Formula  Space group  Case  Method  Remark  Result  measured
P2 Zr1  #62  -  r2SCAN meta-GGA  -  electronic density of states near the Fermi level (within about 0.4 eV) 0.146 states/eV per atom  -
Si3 Sn5  #156  -  GFN1-xTB (tight binding)  -  average volume per atom 29 Å³ per atom  -
PbSi9  R3m  -  DFT (PBE)  -  lattice constant a 3.951 Å; unit-cell parameter c 49.02 Å; mass density 3.457 g/cc; average nearest-neighbor distance ⟨d_NN⟩ 2.390 Å; shortest Si–neighbor distance in the first coordination shell 2.345 Å; maximum first-shell bond length around silicon 2.688 Å  -
Fe7 Ni1  #12  -  EAM (force field)  -  G_H 77.35 GPa; E_Hill 203.9 GPa  -
Pb6 S1 Se3 Te2  #6  -  PET-OMAD-S (machine-learned potential)  -  enthalpy of formation -0.5 eV per atom  -
Cu1 Pt1  #123  at a pressure of 12 GPa  PET-OMat-S (machine-learned potential)  -  lowest optical-branch frequency at the BZ center (negative for an imaginary mode) 181.3 cm^-1  -
Bi1 O3 Sc1  #161  ε_biax = -1% in the (0001) plane  LDA+SOC  -  effective mass of electrons 0.83 m0  -
Ba2 O9 Sr1 Ti3  #123  -0.5% [001] uniaxial strain  HSE06 hybrid DFT  -  calculated electronic band gap 3.1 eV  -
As1 In3 P2  #21  under uniaxial strain of +1.5% in the [010] direction, other dimensions fixed  GFN1-xTB (tight binding)  -  energy relative to the unstrained structure 1.520 meV atom⁻¹; uniaxial stress (+ tensile, − compressive) 1.196 GPa  -
S2 Zr1  -  free-standing 2D crystal, ε_biax = +0.75% in plane  HSEsol  -  IP 7.1 eV  -
Nb1 S6 Sn2  #164  at a pressure of 3 GPa  LDA+SOC  -  electronic density of states near the Fermi level (within about 0.2 eV) 0.259 states/eV per atom  -
B1 ZrN  -  -  DFT (PBEsol)  -  electronic density of states near the Fermi level (within about 0.2 eV) 0.324 states/eV per atom; average Fermi velocity 10.42 10⁵ m/s; G_H 157.9 GPa; E_Hill 396.5 GPa; C11 583.4 GPa; C12 113.5 GPa  shear modulus = 159 GPa (NaCl type), Young's modulus = 510 GPa (fcc), C11 = 471 GPa (295 K, neutron scattering), C12 = 88 GPa (rock salt)
Cu3Au-type TaIr3  -  -  SevenNet-l3i5 (machine-learned potential)  -  incompressibility 336 GPa  -
Co2Ni3Cu3  P4mm  -  SevenNet-0 (machine-learned potential)  -  enthalpy of formation 0.1 eV per atom  -
Al1 Na1 S1 Se1  #160  with the lattice vectors of AgAlSSe  DFT-LDA  -  average nearest-neighbor distance ⟨d_NN⟩ 2.271 Å; average nearest-neighbor distance at the 4-coordinate Na site 2.487 Å  -
Mo1 Te4 W1  #187  ε_biax = -0.75% in the (0001) plane  optB88-vdW  -  effective mass of electrons 0.46 m0  -
Co1 N2 Sn1  #156  -  DFT (PBE)  -  magnetization M 0.5 μB/atom  -
Cd2 Hg3 Mg1 Se6  #156  +1% [1-100] uniaxial strain  PET-OMat-S (machine-learned potential)  -  energy relative to the unstrained structure 0.418 meV atom⁻¹; uniaxial stress (+ tensile, − compressive) 0.437 GPa  -
TiSiC2  Cm  -  DFT (PBE)  doubtful  effective mass of electrons 5.11 m0  -
Se2 Ta1  #194  ε_biax = -0.75% in the (0001) plane  PBE+D3(BJ)  -  calculated electronic band gap 0.0 eV  unstrained Se2 Ta1 (P63/mmc): band gap = 0 eV (a metal, no gap)
Cu1 O1  #131  ε_biax = +1.5% in the (001) plane  PBEsol+D3(BJ)  -  electronic density of states near the Fermi level (within about 0.2 eV) 0.546 states/eV per atom; average Fermi velocity 3.061 10⁵ m/s  -
c-ZrO2  -  -  revPBE  -  calculated electronic band gap 3.3 eV  band gap = 5.8 eV (cubic fluorite, indirect)
C1 N1 Ti1 V1  #123  -1% [001] uniaxial strain  DFT-LDA  -  electronic density of states near the Fermi level (within about 0.2 eV) 0.506 states/eV per atom; average Fermi velocity 5.135 10⁵ m/s; uniaxial stress (+ tensile, − compressive) -7.109 GPa  -
Hf1 O8 Zr3  #121  ε_biax = +0.75% in the (110) plane  DFT (PBEsol)  -  ε_⊥ (normal to the (110) plane) -0.589 %  -